compound  space group  case  experimental value  method  result
tungsten molybdenum nitride W<sub>2</sub>Mo<sub>3</sub>N<sub>5</sub>  P-6m2  P-for-N substitution (site 1 of 3), 20% P substitution  -  r²SCAN  D(E) averaged from about 0.4 eV below to about 0.4 eV above E<sub>F</sub> 0.570 states/eV per atom
AlGa<sub>3</sub>P<sub>2</sub>As<sub>2</sub>  I4/mmm  -  -  HSE06  D(E) averaged from about 0.4 eV below to about 0.4 eV above E<sub>F</sub> 0.372 states/eV per atom
WTi<sub>2</sub>SiC<sub>4</sub>  Pm  -  -  HISS  D(E) averaged from about 0.4 eV below to about 0.4 eV above E<sub>F</sub> 0.201 states/eV per atom
hafnium titanium germanide HfTi<sub>3</sub>Ge<sub>4</sub>  Pmmm  -  -  r²SCAN  D(E) averaged from about 0.4 eV below to about 0.4 eV above E<sub>F</sub> 0.479 states/eV per atom
PtPdTeSe3  Pc  neutral Se vacancy (site 1 of 3), 24-atom cell  -  HSE06  D(E) averaged from about 0.4 eV below to about 0.4 eV above E<sub>F</sub> 0.177 states/eV per atom
palladium fluoride PdF<sub>5</sub>  C2/c  -  -  rev-vdW-DF2  D(E) averaged from about 0.4 eV below to about 0.4 eV above E<sub>F</sub> 0.913 states/eV per atom
intermetallic SrAuAg  Pnma  La-for-Sr substitution, 1 out of 8  -  AM05  D(E) averaged from about 0.4 eV below to about 0.4 eV above E<sub>F</sub> 0.416 states/eV per atom
bcc gold  -  Ca on a lattice site, 1 out of 32  -  PBEsol  D(E) averaged from about 0.4 eV below to about 0.4 eV above E<sub>F</sub> 0.284 states/eV per atom
Sn<sub>2</sub>TiTe<sub>3</sub>Se<sub>3</sub>  P1  -  -  r2SCAN+rVV10  D(E) averaged from about 0.4 eV below to about 0.4 eV above E<sub>F</sub> 0.504 states/eV per atom
intermetallic CoPd<sub>3</sub>  C2/m  -  CoPd3 (alloy, Fm-3m): ordered moment 2 μB (for Co, neutron diffuse scattering)  PBEsol  D(E) averaged from about 0.4 eV below to about 0.4 eV above E<sub>F</sub> 1.212 states/eV per atom; spin polarization near the Fermi level -42.27 %; maximum local spin moment 2.010 Bohr magnetons
La3Pt2NiZn3  P-62m  neutral Pt-on-Zn antisite, 27-atom cell  -  mBEEF  D(E) averaged from about 0.4 eV below to about 0.4 eV above E<sub>F</sub> 0.621 states/eV per atom
magnesium rhodium boride MgRh<sub>3</sub>B  Amm2  neutral Mg-on-Rh antisite (14-fold site), supercell size: 30 atoms  -  r2SCAN+SOC  D(E) averaged from about 0.4 eV below to about 0.4 eV above E<sub>F</sub> 0.581 states/eV per atom